formula	symmetry	theory	remark	highest-frequency Γ mode without LO–TO splitting [cm-1]	lab value
B1 rubidium fluoride	-	revPBE	without LO-TO splitting	110	highest zone-centre phonon = 156 cm⁻¹ (far-infrared reflection)
zinc-blende InAs	F-43m	PET-MAD, harmonic, on a structure that the potential relaxed and DFT didn't	without LO-TO splitting	207	highest zone-centre phonon = 216.3 cm⁻¹ (Raman line scan)